Calculated properties

## griceite (LiF), -2% biaxial strain in the (111) plane
DFT-PBEsol results
computed E_g (direct): 9.318 eV
measured: unstrained LiF (Fm-3m): band gap = 13.6 eV (direct, at zone centre)

## RbO₂ (I4/mmm)
DFT (r2SCAN) results
ab-plane ρ × λ: 22.80 10⁻¹⁶ Ω m²
(ρλ)_c: 7.447 10⁻¹⁶ Ω m²

## InAlP₂ (P3m1)
HSE06@PBE results
computed E_g (direct): 2.416 eV
measured: Al0.5In0.5P (alloy, F-43m): smallest direct gap = 2.69 eV (film, 5 K)

## δ-AuSn (P6₃/mmc)
DFT-PBE results
volume: 24.1 A^3/atom
measured: volume = 22.35 Å³/atom (diffraction)

## Pt (Fm-3m), +4.5% uniaxial strain along [110]
MEAM (force field) results
volume: 15.2 A^3/atom
measured: unstrained Pt (Fm-3m): volume = 15.08 Å³/atom (diffraction)

## Heusler LiPd₂Ge
DFT-PBE results
density of states within about 0.2 eV of the Fermi energy: 0.461 states/eV per atom
⟨v_F⟩: 6.975 10⁵ m/s

## BeTaSi (P63/mmc)
DFT-PBEsol results
elastic stiffness coefficient c33: 320.6 GPa
elastic stiffness coefficient c44: 137.8 GPa
Poisson's ratio (Hill): 0.232
longitudinal sound speed in the polycrystalline material: 6.112 km s⁻¹
v_t (polycrystal): 3.609 km s⁻¹
Debye temperature from elastic constants: 511.6 K

## zinc-blende CdTe
DFT-PBEsol results
lattice parameter a: 6.493 Å
ρ: 5.824 g/cm^3
average nearest-neighbour interatomic distance: 2.812 Å
minimum distance from Te to its nearest neighbors: 2.812 Å
longest Te–X distance (X = first-shell neighbor): 2.812 Å
measured: a = 6.48 Å (zincblende, 300 K), density = 5.86 g/cm³ (300 K)